First-principles data

YFe₂GeP in I4mm, (100) facet, 7.7-Å-thick slab / LDA (remark: doubtful) / calculated band gap: 0.00 eV
Li₄RuH₆ in R-3c / HSE / lattice constant a: 8.082 Å / lattice constant c: 9.879 Å
CoAg₂Al₂ in I4mm / LDA / density of states within about 0.4 eV of the Fermi level: 0.538 states/eV per atom / spin polarisation near the Fermi level: -6.89 % / largest spin moment on one atom: 0.361 μB
CaIrCoSi₂ in I-4m2, neutral Ca-on-Ir antisite, simulation box of 25 atoms / TM / density of states within about 0.4 eV of the Fermi level: 0.527 states/eV per atom
Fr₂TaCl₆ in Fm-3m / GGA-PBEsol (remark: without LO-TO splitting) / highest zone-center phonon frequency: 332 cm-1
ordered Cd₀.₃₇₅Hg₀.₅Zn₀.₁₂₅Te in Pm, neutral vacant Te site (site 6 of 8), simulation box of 32 atoms / M06-SX / calculated widest gap near the Fermi level: 1.065 eV / calculated gap between filled and empty levels: 1.065 eV
Nb2FeNiSn2 in I-42d / r²SCAN / elastic constant C33: 304.5 GPa / elastic constant C44: 70.59 GPa / Poisson's ratio (Hill average): 0.286 / longitudinal speed of sound in a polycrystal: 5.674 km/s / transverse speed of sound in a polycrystal: 3.107 km/s / elastic Debye temperature: 396.7 K
Be2Zn3SSe4 in Cm, neutral Be vacancy (next to 2 S and 2 Se), 30-atom cell, from the pure elements / SevenNet-l3i5 (machine-learned potential) / formation energy: 3.09 eV
ordered GaTe₀.₂₅Se₀.₃₇₅S₀.₃₇₅ in P1, neutral vacant Ga site (site 5 of 8), supercell size: 32 atoms, reference: pure elements / LDA (remark: doubtful: it includes the strain energy of another functional's geometry) / formation energy: 2.30 eV
HfTaV₂Ge₂ in Cmcm / GGA-PBEsol / calculated band gap: 0.00 eV
Ti₄GaN₂ in Cmcm, substitutional O on the N site, with 25% oxygen / GGA-PBEsol / density of states within about 0.4 eV of the Fermi level: 0.499 states/eV per atom
U2SbN2 in I4/mmm, (101) surface, 10.9 Å film / r²SCAN / work function: 2.64 eV
CaGa₄O₇ in C2/c, substitutional Zn on the Ga site (site 2 of 2), substituted fraction x = 1/8 / HSE / calculated widest gap near the Fermi level: 3.538 eV / calculated gap between filled and empty levels: 0.706 eV / net spin moment of the cell: 1 μB / largest spin moment on one atom: 0.410 μB
HfRhNi₂ in P4/mmm, neutral vacant Hf site, supercell size: 32 atoms, reference: pure elements / optPBE-vdW (remark: doubtful: it includes the strain energy of another functional's geometry) / formation energy: 4.71 eV
Ti₂Ir₃Rh₃ in P-6m2, substitutional vanadium on the Ti site (site 2 of 2), substituted fraction x = 1/6 / HSE / density of states within about 0.4 eV of the Fermi level: 0.562 states/eV per atom
GaAlNP in Pmn2₁, substitutional Mn on the Al site, with 12.5% manganese / HSE / calculated widest gap near the Fermi level: 0.441 eV / calculated gap between filled and empty levels: 0.441 eV / net spin moment of the cell: 4 μB / largest spin moment on one atom: 3.741 μB
ZrRuAu₂ in P4/mmm / r²SCAN (remark: doubtful) / density of states within about 0.4 eV of the Fermi level: 0.218 states/eV per atom
Y₂Ni₄ZnAs₃ in P-4m2 / r²SCAN+rVV10 / density of states within about 0.4 eV of the Fermi level: 0.519 states/eV per atom
LiYW₂O₈ in P2/c / r²SCAN / lattice constant a: 4.974 Å / lattice constant b: 5.889 Å / lattice constant c: 10.89 Å; vs expt.: a = 5.004 Å (single crystal, 300 K, single-crystal X-ray diffraction, on the paper's own axes)
CoNiCu₂ in P3m1 / SevenNet-l3i5 (machine-learned potential) / shear modulus (Hill average): 54.01 GPa / Young's modulus (Hill average): 147.2 GPa / elastic constant C11: 263.0 GPa / elastic constant C12: 161.9 GPa / elastic constant C13: 116.4 GPa / elastic constant C33: 292.8 GPa
PbZnTe₂, neutral vacant Te site (next to 3 Pb) in a sheet, simulation box of 36 atoms / HISS / calculated widest gap near the Fermi level: 0.857 eV / calculated gap between filled and empty levels: 0.857 eV
O′3-type Na₃SbCo₂O₆ / GGA-PBEsol / volume: 10.9 Å³/atom
Ir₂CoNi in I-4m2 / BEEF-vdW / density of states within about 0.2 eV of the Fermi level: 1.238 states/eV per atom / mean Fermi velocity: 3.224 10⁵ m/s
BaSrHgSn in F-43m, neutral Ba-on-Hg antisite, simulation box of 32 atoms / r²SCAN / mean outward shift of the defect site's first shell of neighbours: 0.226 Å / largest shift of a host atom: 0.250 Å